DFT results

Calculations on Ba3SrNb2O9 (P-3m1, #164) (uniaxial strain ε = +2.4% along [11-20]) with MS-PBEl yield a direction-averaged hole mass mh (harmonic mean) of 1.855 m_e.

With PET-OMat-S (machine-learned potential), we obtain for SrCa3Ni4 (P3m1, #156) a shear modulus (VRH average) of 16.68 GPa, an E_VRH of 42.48 GPa, a c11 of 81.63 GPa, a c12 of 28.05 GPa, a c13 of 8.01 GPa and a c33 of 47.37 GPa.

Calculations on MgZnSn2As4 (Ama2, #40) with SevenNet-0 (machine-learned potential) yield an atomic volume of 28 Å3/atom.

When N2 (Pa-3) is measured, the optical gap is 8.5 eV (film, 6 K, VUV absorption). With HSE06+D3(BJ), we obtain for N (R-3c, #167) (applied [1-100]–[11-20] shear of +2.4%) a theoretical VBM–CBM gap of 9.4 eV.